formula  symmetry  case  expt.  method  result
CuLaN2Sr  P4mm  -  -  r2SCAN meta-GGA  formation energy -0.9 eV per atom
In4PdSr  Cmcm  -  -  r2SCAN meta-GGA  net magnetic moment 0.0 μB per atom
MoO4Ta  P2/c  -  -  HSE06 hybrid DFT  calculated least direct gap 2.75 eV
Pd3S6Sc2  C2/m  -  -  rev-vdW-DF2  net magnetic moment 0.0 μB per atom
BaCr2O4  Fd-3m  -  BaCr2O4 (Pmmn): volume = 13.37 Å³/atom (diffraction)  r2SCAN meta-GGA  volume 13 Å³ per atom
MgV2O3  I4/mmm  -  -  r2SCAN+U  largest atomic moment 2.19 μB; magnetisation 0.00 T; lead of parallel spins over the best other order -274 meV per magnetic atom
Al2FeRh(111) surface  Pmmn  -  -  r2SCAN meta-GGA  work function 4.8 eV
O5Sn3Ti  I4/mmm  -  -  r2SCAN+rVV10  formation energy -1.8 eV per atom
CuNiO3  R-3  (01-12) surface  -  r2SCAN meta-GGA  work function 6.1 eV
Zn2In2Se5  Pc  -  -  r2SCAN+rVV10  density 5.48 g/cm³; energy above competing phases 10 meV/atom; cohesive energy 3.21 eV/atom
FeIn6Rh(100) surface  Pmn2_1  -  -  r2SCAN meta-GGA  surface energy 0.9 J/m²
Ni2Y  Cmcm  -  -  r2SCAN meta-GGA  bulk modulus 119 GPa